Simulation summary

Q: What does HSE06 give for orthorhombic tridymite (silicon(IV) oxide) (space group C222_1, #20) (-1% (001) biaxial strain)?
A: The calculated band gap E_g is 7.42 eV.
Experimentally, unstrained SiO2 (phase not stated) has a band gap of 9.0 eV (indirect).

Task: estimate the r²SCAN+SOC result for hexagonal In1 N1 Zr2 (space group P6_3/mmc, #194) ((0001) in-plane biaxial strain of +1.5%, no out-of-plane cell relaxation).
Answer: mean density of states in a window of roughly ±0.2 eV centred on E_F 0.426 states/eV per atom, energy relative to the unstrained structure 7.759 meV/atom and average in-plane normal stress (+ tensile, − compressive) 4.559 GPa

Q: What does HISS give for θ-Al2Cu?
A: The mean density of states in a window of roughly ±0.4 eV centred on E_F is 0.276 states/eV per atom.

Q: What does r2SCAN give for monoclinic Hf1 O8 Si2 Sn1 (space group P2/m, #10)?
A: The mean bond length between the Hf site and its 6 nearest neighbours is 2.049 Å.

Task: estimate the GW (G₀W₀@HSE06) result for InSb3STe5 (space group Cm).
Answer: calculated band gap E_g 0.63 eV

Task: estimate the r2SCAN result for Zn5Hg2S6Se (space group Imm2).
Answer: average volume per atom 21.7 Å3/atom

Task: estimate the BEEF-vdW result for orthorhombic nickel monosilicide (space group Pmmn, #59) (shear strain of +1.5% between the [010] and [100] directions).
Answer: mean density of states in a window of roughly ±0.2 eV centred on E_F 0.297 states/eV per atom, Fermi velocity averaged over the Fermi surface 5.737 10⁵ m/s, energy relative to the unstrained structure 0.979 meV/atom and tangential stress 1.787 GPa

Task: estimate the PBEsol result for cubic Cu1 Mg1 Pt1 Ti1 (space group F-43m, #216).
Answer: calculated band gap E_g 0.00 eV

Task: estimate the r²SCAN-L result for Mg2CdSc6In3 (space group C2/m) (+2.4% biaxial strain in the (100) plane).
Answer: average volume per atom 22.7 Å3/atom

Task: estimate the DD-r²SCANH result for cubic I1 Na1 O6 Ra2 (space group Fm-3m, #225).
Answer: calculated band gap E_g 5.62 eV

Q: What does SevenNet-l3i5 (machine-learned potential) give for rhombohedral Co3 Cu1 Nb2 (space group R-3m, #166)?
A: The K_0 is 199 GPa.

Q: What does HISS give for rhombohedral Hg1 Se3 Te2 Zn4 (space group R3m, #160)?
A: The average volume per atom is 26.1 Å3/atom.

Q: What does MACE-MPA-0 (machine-learned potential) give for MgY3C (space group Pm-3m) (remark: without LO-TO splitting)?
A: The highest Γ-point phonon frequency is 218 cm^-1.

Q: What does rev-vdW-DF2 give for clausthalite (lead monoselenide) (+0.5% (110) biaxial strain) (remark: without LO-TO splitting)?
A: The highest Γ-point phonon frequency is 49 cm^-1.
Measurements on unstrained PbSe (Fm-3m) find a zone-centre TO phonon of 44 cm⁻¹ (300 K).

Task: estimate the HSE06 result for delafossite ScCuO2 (space group R-3m, #166).
Answer: calculated direct band gap 3.652 eV
Measurements on it find an optical gap of 3.88 eV (3-layer polytype, powder, UV-vis absorption spectra).

Task: estimate the PET-OMAD-S (machine-learned potential) result for cubic platinum disulphide (space group Fd-3m, #227).
Answer: aggregate compressional wave velocity V_P 3.323 km s⁻¹, isotropic aggregate V_S 1.869 km s⁻¹ and elastic-constant Debye temperature T_D 226.1 K